{"formula": "TiWO4", "sg": "P2/m", "xc": "r2SCAN+U", "maximum spin moment within an atomic sphere [μ_B]": 0.86}
{"formula": "ScFeIn5", "sg": "P4/mmm, no. 123", "xc": "DFT (r2SCAN)", "maximum spin moment within an atomic sphere [μ_B]": 2.54}
{"formula": "CoZnSn", "sg": "Cmcm, no. 63", "xc": "DFT (r2SCAN)", "maximum spin moment within an atomic sphere [μ_B]": 0.98}
{"formula": "C3H6MnN4O4", "sg": "Pca21", "xc": "r2SCAN+rVV10", "maximum spin moment within an atomic sphere [μ_B]": 4.20, "avg. spin splitting (VBM − 1 eV to VBM) [eV]": 0.001, "avg. spin splitting (CBM to CBM + 1 eV) [eV]": 0.004, "E(best non-AM order) − E(best AM order) [meV per magnetic atom]": 0.1}
{"formula": "CrFeCo2", "sg": "Imm2, no. 44", "xc": "DFT (r2SCAN)", "maximum spin moment within an atomic sphere [μ_B]": 2.92}
{"formula": "CsFeUN3", "sg": "P2_1/m, no. 11", "xc": "DFT (r2SCAN)", "maximum spin moment within an atomic sphere [μ_B]": 2.80}
{"formula": "Tl3Sc2PuTe6", "sg": "C2/m, no. 12", "xc": "r2SCAN+rVV10", "maximum spin moment within an atomic sphere [μ_B]": 4.98}
{"formula": "CrMn2AlC", "sg": "P4/mmm, no. 123", "xc": "DFT (r2SCAN)", "maximum spin moment within an atomic sphere [μ_B]": 2.84}
{"formula": "MnPS3", "sg": "P-31m", "xc": "r2SCAN+rVV10", "maximum spin moment within an atomic sphere [μ_B]": 4.33, "measured": "MnPS3 (C2/m): ordered moment = 4.43 μB (for Mn, by neutron diffraction)"}
{"formula": "MnInHfS3", "sg": "Cmcm, no. 63", "xc": "DFT (r2SCAN)", "maximum spin moment within an atomic sphere [μ_B]": 3.77}
{"formula": "Ca3Cr3N5", "sg": "P-1, no. 2", "xc": "DFT (r2SCAN)", "maximum spin moment within an atomic sphere [μ_B]": 1.74}
{"formula": "Ba3NiRuSbO9", "sg": "P-3m1", "xc": "r2SCAN+U", "maximum spin moment within an atomic sphere [μ_B]": 1.73}
{"formula": "La2ZnVO6", "sg": "P2_1/c, no. 14", "xc": "r2SCAN+U", "maximum spin moment within an atomic sphere [μ_B]": 0.77, "E(best non-AM order) − E(best AM order) [meV per magnetic atom]": -0.9}
{"formula": "VI2", "sg": "R-3m, no. 166", "xc": "r2SCAN+U+rVV10", "maximum spin moment within an atomic sphere [μ_B]": 2.69}
{"formula": "Li3CeBi2", "sg": "P-3m1, no. 164", "xc": "DFT (r2SCAN)", "maximum spin moment within an atomic sphere [μ_B]": 1.08}
{"formula": "Cr2Pd4Pt3", "sg": "C2/m, no. 12", "xc": "DFT (r2SCAN)", "maximum spin moment within an atomic sphere [μ_B]": 3.20}
{"formula": "Cr2GaN", "sg": "P63/mmc", "xc": "DFT (r2SCAN)", "maximum spin moment within an atomic sphere [μ_B]": 2.20, "E(best non-AM order) − E(best AM order) [meV per magnetic atom]": -151, "measured": "ordered moment = 1.56 μB (for Cr, 6 K, neutron powder diffraction)"}
{"formula": "SrGdAgTe3", "sg": "Cmcm, no. 63", "xc": "r2SCAN+rVV10", "maximum spin moment within an atomic sphere [μ_B]": 7.03, "E(best non-AM order) − E(best AM order) [meV per magnetic atom]": -0.5}
{"formula": "FeRh5In4", "sg": "P4/mmm", "xc": "DFT (r2SCAN)", "maximum spin moment within an atomic sphere [μ_B]": 3.48}
{"formula": "Ni2GeSe3", "sg": "P-3m1, no. 164", "xc": "r2SCAN+rVV10", "maximum spin moment within an atomic sphere [μ_B]": 0.99}
{"formula": "CoV2O6", "sg": "P21/c", "xc": "r2SCAN+U", "maximum spin moment within an atomic sphere [μ_B]": 2.56, "E(best non-AM order) − E(best AM order) [meV per magnetic atom]": -3.6, "measured": "CoV2O6 (C2/m): ordered moment = 4.77 μB (for Co, 4 K, neutron powder diffraction)"}
{"formula": "VRh", "sg": "Cmmm, no. 65", "xc": "DFT (r2SCAN)", "maximum spin moment within an atomic sphere [μ_B]": 0.52}
{"formula": "Bi6VO8(PO4)2", "sg": "C2, no. 5", "xc": "r2SCAN+U", "maximum spin moment within an atomic sphere [μ_B]": 0.80}
{"formula": "FeAsO4", "sg": "Pmn2_1, no. 31", "xc": "r2SCAN+U", "maximum spin moment within an atomic sphere [μ_B]": 3.99, "E(best non-AM order) − E(best AM order) [meV per magnetic atom]": -4.6, "measured": "FeAsO4 (P21/c): ordered moment = 4.01 μB (for Fe, 4.2 K, time-of-flight neutron powder diffraction)"}
{"formula": "HfTiCo2Cu2Al2", "sg": "P-4m2, no. 115", "xc": "DFT (r2SCAN)", "maximum spin moment within an atomic sphere [μ_B]": 1.36, "E(best non-AM order) − E(best AM order) [meV per magnetic atom]": -48}
{"formula": "NiGa2GeO6", "sg": "C2/c, no. 15", "xc": "r2SCAN+U", "maximum spin moment within an atomic sphere [μ_B]": 1.69}
{"formula": "UH2Br", "sg": "R-3m", "xc": "r2SCAN+rVV10", "maximum spin moment within an atomic sphere [μ_B]": 2.15}
{"formula": "MoCo2Ge3", "sg": "Pmc2_1, no. 26", "xc": "DFT (r2SCAN)", "maximum spin moment within an atomic sphere [μ_B]": 1.12, "E(best non-AM order) − E(best AM order) [meV per magnetic atom]": -19}
{"formula": "KMnSe2", "sg": "P-1, no. 2", "xc": "r2SCAN+rVV10", "maximum spin moment within an atomic sphere [μ_B]": 3.52}
{"formula": "CeCoSi2", "sg": "Cmcm, no. 63", "xc": "DFT (r2SCAN)", "maximum spin moment within an atomic sphere [μ_B]": 0.35}
{"formula": "Sr2Pb2CuFeO6", "sg": "Pmc2_1, no. 26", "xc": "r2SCAN+U", "maximum spin moment within an atomic sphere [μ_B]": 3.86, "avg. spin splitting (VBM − 1 eV to VBM) [eV]": 0.004, "avg. spin splitting (CBM to CBM + 1 eV) [eV]": 0.010, "E(best non-AM order) − E(best AM order) [meV per magnetic atom]": -2.2}
{"formula": "Ca2MnPt3Si4", "sg": "P-4m2", "xc": "DFT (r2SCAN)", "maximum spin moment within an atomic sphere [μ_B]": 3.41}